Computed values

compound	space group	method	average volume per atom [Å³ per atom]	observed
trigonal AsF2Zr2	P-3m1	r2SCAN+rVV10	15.9	-
Mn3SiSe5	C2/m	r2SCAN+rVV10	21.1	-
rhombohedral P2PtSY2	R-3m	r2SCAN+rVV10	19.2	-
orthorhombic V3CoNi2Si3 (vanadium cobalt nickel silicide)	Pnma	DFT-r2SCAN	12.1	-
trigonal Fe4Al2O9 (iron aluminum oxide)	P-3c1	DFT-r2SCAN	9.5	-
orthorhombic Bi2Se3	-	r2SCAN+D4	30.3	volume = 28.11 Å³/atom (diffraction)
Y2Cu5Bi	Cmcm	DFT-r2SCAN	18.7	-
Ca2ScAsS2	P3m1	r2SCAN+rVV10	21.9	-